According to LAK, Mg2ZnSe2Te in Cmc21 has a hole mass (harmonic mean over directions) of 0.563 m_e.

According to DFT (PBEsol), GaAlHg2Ti2Hf2 in Pmm2 has a formation energy of -0.30 eV/atom.

At the HSE06 hybrid DFT level, LaTiNbO6 in P-31c shows an elastic Debye temperature of 476.1 K.

According to vdW-DF-cx, Fe3CoPtNi7 in Pmm2 has a net magnetic moment of 1.25 μB/atom.

At the r2SCAN meta-GGA level, C54 titanium digermanide (+0.5% (010) biaxial strain) shows a theoretical band gap of 0.00 eV. When unstrained TiGe2 (Fddd) is measured, the band gap is 0 eV (metallic, no gap).

At the DFT (PBEsol) level, D03-ordered triiron aluminide shows a density of states within about 0.2 eV of the Fermi level of 0.889 states/eV per atom, a mean Fermi velocity of 2.393 10⁵ m/s, a spin polarisation near the Fermi level of -36.13 %, a largest spin moment on one atom of 2.307 μB, a magnetocrystalline anisotropy (positive for an easy axis) of 0.000 meV/atom and a magnetocrystalline anisotropy per volume (positive for an easy axis) of 0.000 MJ/m³. In the lab, it shows an ordered moment of 2.14 μB (for Fe, Fe I site) and a magnetic anisotropy constant of -0.008 MJ/m³ (D03, 300 K, ordered).

At the PET-OMAD-S+D3(BJ) (machine-learned potential) level, AlAu2BSe4 in I-4 (remark: without LO-TO splitting) shows a highest zone-center phonon frequency of 555 cm-1.

According to HSE06 hybrid DFT, In2B2As3Sb in Fmm2 (external pressure of 1 GPa) has a theoretical band gap of 0.00 eV.

According to DFT (PBEsol), HfPbNa2Se4 in P2/m has a transverse speed of sound in a polycrystal of 1.962 km/s and an elastic Debye temperature of 222.0 K.

According to PET-MAD-S 1.6 (machine-learned potential), Pd4TiSc3 in I4/mmm has a formation energy of -0.81 eV/atom.

At the DFT-LDA level, SnPb2ZnS4 in C2/m shows a volume of 21.9 Å³/atom.

At the MS-PBEl level, Mo2PtSe2Te4 in P-6m2 (+2% (0001) biaxial strain, out-of-plane dimension fixed) shows a density of states within about 0.2 eV of the Fermi level of 0.346 states/eV per atom.

According to HSE03, Hf2La2O5Se2 in I4/mmm (-1.5% (001) biaxial strain) has a theoretical band gap of 2.44 eV.

According to rVV10, Cu5Ru4Co3 in P3m1 has a net magnetic moment of 0.43 μB/atom.

According to PET-OMAD-S (machine-learned potential), LaCu2NaP2 in P-3m1 has a formation energy of -0.73 eV/atom.

At the HSE06 hybrid DFT level, MnCuRbTe2 in I-4m2 (-1.2% uniaxial deformation along [001]) shows a net magnetic moment of 1.00 μB/atom.

At the PBEsol+DMFT level, Pd2TiZrSi2 in P-4m2 (ordered P-4m2 structure with 100% unlike-atom pairs) shows a largest lasting moment of a d shell in the paramagnet of 0.029 μB and a largest instantaneous moment of a d shell of 1.600 μB.

At the HSE06+D3(BJ) level, C16H6Cl2N4 in P21/c (external pressure of 2 GPa) shows a volume of 10.1 Å³/atom. Experiment gives C16H6Cl2N4 (P21/c) at ambient pressure a volume of 11.69 Å³/atom (296 K, diffraction).

According to HSEsol, a sheet of AuF (on the lattice of TlF) has a theoretical band gap of 2.07 eV.

According to r2SCAN meta-GGA, MgBe4SSe4 in R3m has a volume of 18.3 Å³/atom.

According to MACE-MPA-0 (machine-learned potential), HfCoGe in Pnma has a volume of 15.3 Å³/atom.

According to DFT-LDA, Ta2BaKO6 in Fm-3m has a volume of 12.8 Å³/atom.

According to DFT-LDA, AlW6Nb in R-3m has a theoretical band gap of 0.00 eV.

At the DFT (PBEsol) level, rutile vanadium dioxide (+2.4% uniaxial deformation along [110]) shows a density of states within about 0.2 eV of the Fermi level of 0.530 states/eV per atom, a spin polarisation near the Fermi level of 77.08 %, a largest spin moment on one atom of 1.025 μB, an energy relative to the unstrained cell of 7.532 meV/atom and a uniaxial stress, positive in tension of 10.47 GPa.